## rock-salt MgS
r2SCAN-L results
volume: 17.3 Å3/atom
expt.: volume 17.61 Å³/atom (diffraction)

## AsCNb2 MAX phase (P6_3/mmc)
GGA-PBE results
volume: 14.4 Å3/atom